DFT results

vdW-DF2 run on Ruddlesden–Popper Li₂Nb₂O₇Sr (#63), biaxial ε_∥ = +1.5%, (001) plane finished: theoretical band gap E_g = 1.7 eV
GW (G0W0 from PBE) run on Janus SSeSn finished: theoretical band gap E_g = 1.2 eV; vs observed: SSeSn (alloy, P-3m1): band gap = 1.59 eV (nanostructure, diffuse reflectance)
GLLB-SC run on GaN₃ScY (#156), +2% [112̄0] uniaxial strain finished: theoretical band gap E_g = 2.4 eV
GGA-PBEsol run on Co₂Pd (#164), -0.75% [0001] uniaxial strain finished: theoretical band gap E_g = 0.0 eV
HSE06@PBE run on LaLuTa2O8 (C2), -3.6% biaxial strain in the (100) plane, other dimensions held finished: theoretical band gap E_g = 5.9 eV
HSEsol run on Pt2HgSe3 (P-3m1) finished: theoretical band gap E_g = 0.0 eV
PW91 run on Sb (Im-3m) finished: theoretical band gap E_g = 0.0 eV; vs observed: Sb (amorphous): band gap = 0.1 eV
GGA-PBEsol run on CLa₅Pb₃ (#193) finished: theoretical band gap E_g = 0.0 eV
HSE06@PBE run on GeMgN₄Sn₂ (#5) finished: theoretical band gap E_g = 1.5 eV
BLYP run on Al₂Cu₅Rh (#166) finished: theoretical band gap E_g = 0.0 eV
GGA-PBE run on O₈Ti₃W (#21) finished: theoretical band gap E_g = 0.0 eV
HSE06@PBE run on BrNSr₂ (#166) finished: theoretical band gap E_g = 3.1 eV